Calculated properties

| Crystal | Space group | Case | measured | Method | Remark | Result |
|---|---|---|---|---|---|---|
| rubidium palladium selenide Rb2Pd3Se4 | Fddd | iron-on-palladium substitution (Fe_{Pd}) (site 2 of 2), 1 in 12 | - | B3LYP | - | total spin moment per cell 2 Bohr magnetons; highest spin moment of any atom 2.075 Bohr magnetons |
| rock salt CsI(001) | - | 15.3 Å film | CsI (Pm-3m): electron affinity = 0.1 eV | DFT-LDA | - | electron affinity (EA) 1.3 eV |
| indium chloride InCl | - | slab cut parallel to the (001) plane, about 9 Å thick, with Au for the outermost In | - | GGA-PBE | - | ionization potential 6.4 eV |
| stishovite (SiO2) | P42/mnm | - | volume = 7.75 Å³/atom (diffraction) | SevenNet-l3i5+D3(BJ) (machine-learned potential) | - | mean atomic volume 8 Å^3/atom |
| CrSBr | Pmmn | sheet, 2 layers | - | rev-vdW-DF2 | - | highest spin moment of any atom 2.886 Bohr magnetons |
| Bi2Sb4Se6Te3 | C2/m | 2D slab, 2 layers | - | PBE+D3(BJ) | - | calculated band gap Eg 0.5 eV |
| orthorhombic GdScO3(001) | - | 8.2 Å film | - | GGA-PBEsol | - | specific surface energy 1.4 J m⁻² |
| TiSiO4 | C2/m | (100) surface, 8.9 Å film | - | GGA-PBEsol | - | electron affinity (EA) 4.4 eV |
| Ga2AlAsSb2 | Imm2 | (100) surface, 4.3 Å film | - | PBEsol+D3(BJ) | doubtful: it includes the strain energy of another functional's geometry | specific surface energy 0.8 J m⁻² |
| intermetallic NiSn(010) | Pnma | 9.5 Å film | - | DFT-LDA | - | work function 4.8 eV |
| ordered AlSb0.5As0.5 | P-4m2 | - | - | GW (G0W0@PBE) | - | calculated band gap Eg 1.2 eV |
| ScInAlGaO6 | R3 | - | - | GGA-PBE | - | enthalpy of mixing ΔH_mix from the R3 end members ScInAl2O6 and ScInGa2O6 1.743 meV/atom |
| alpha-cristobalite GeO2(001) | P41212 | 7.3 Å film | - | GGA-PBEsol | doubtful: it includes the strain energy of another functional's geometry | specific surface energy 1.5 J m⁻² |
| intermetallic ThAl3 | P63/mmc | neutral aluminum vacancy (V_{Al}), 24-atom cell, Th-rich | - | r²SCAN | - | E_form 0.9 eV |
| Sc2InAlN4 | P2/m | neutral Sc-on-In antisite, 32-atom cell | - | HSE | - | calculated largest gap near EF 2.353 eV; calculated energy gap between occupied and unoccupied states 2.353 eV |
| YSn3 | Pm-3m | (111) surface, 8.0 Å film | - | r²SCAN | doubtful | DOS near EF (about ±0.2 eV) 0.315 states/eV per atom |